{"compound": "B2 ScMg", "system": "+1% uniaxial deformation along [110]", "method": "r²SCAN", "atomic volume [Å³ per atom]": 23.4}
{"compound": "Ti5HfC3N3", "space_group": "Cm", "system": "under biaxial strain of +1.2% in the (100) plane", "method": "PET-MAD-S 1.6 (machine-learned potential)", "atomic volume [Å³ per atom]": 10.4}
{"compound": "cubic TiC", "experiment": "volume = 10.13 Å³/atom (diffraction)", "method": "PBE", "atomic volume [Å³ per atom]": 10.2}
{"compound": "ZrPbO3", "space_group": "P4mm", "experiment": "ZrPbO3 (Pbam): volume = 14.25 Å³/atom (300 K, diffraction)", "method": "MACE-MPA-0 (machine-learned potential)", "atomic volume [Å³ per atom]": 15.2}
{"compound": "β1-ZnNi", "space_group": "P4/mmm", "experiment": "volume = 12.19 Å³/atom (diffraction)", "method": "PBE", "atomic volume [Å³ per atom]": 12.1}
{"compound": "D022 Al3Nb", "space_group": "I4/mmm", "method": "PBE", "atomic volume [Å³ per atom]": 16.0}
{"compound": "tetragonal WSi2", "space_group": "I4/mmm", "experiment": "volume = 13.48 Å³/atom (diffraction)", "method": "PBE", "atomic volume [Å³ per atom]": 13.7}
{"compound": "PdPtTi2Si4", "space_group": "Pm", "system": "under biaxial strain of -2.4% in the (100) plane", "method": "WC", "atomic volume [Å³ per atom]": 15.2}
{"compound": "Si6C", "space_group": "R3m", "system": "-2.25% uniaxial strain along [11-20]", "method": "GFN1-xTB (tight binding)", "atomic volume [Å³ per atom]": 19.6}
{"compound": "clinoenstatite-type MgGeO3", "system": "+1.5% uniaxial deformation along [001]", "experiment": "unstrained MgGeO3 (C2/c): volume = 10.88 Å³/atom (293 K, diffraction)", "method": "SevenNet-l3i5+D3(BJ) (machine-learned potential)", "atomic volume [Å³ per atom]": 11.1}
{"compound": "AlNi", "space_group": "P4/nmm", "experiment": "AlNi (Pm-3m): volume = 11.96 Å³/atom (diffraction)", "method": "PBEsol", "atomic volume [Å³ per atom]": 12.3}
{"compound": "ZrSe2", "space_group": "P42/nmc", "method": "GFN1-xTB (tight binding)", "atomic volume [Å³ per atom]": 23.9}
{"compound": "Ce2S2Te", "space_group": "P-3m1", "method": "SevenNet-0 (machine-learned potential)", "atomic volume [Å³ per atom]": 28.9}
{"compound": "Li", "space_group": "Im-3m", "system": "started as I-43d", "experiment": "volume = 21.61 Å³/atom (293 K, diffraction)", "method": "PBEsol", "atomic volume [Å³ per atom]": 20.3}
{"compound": "SnTi2PbS6", "space_group": "P4/mmm", "method": "MACE-MPA-0 (machine-learned potential)", "atomic volume [Å³ per atom]": 21.2}
{"compound": "InGa2P3", "space_group": "Imm2", "system": "at 4 GPa", "method": "GFN1-xTB (tight binding)", "atomic volume [Å³ per atom]": 22.3}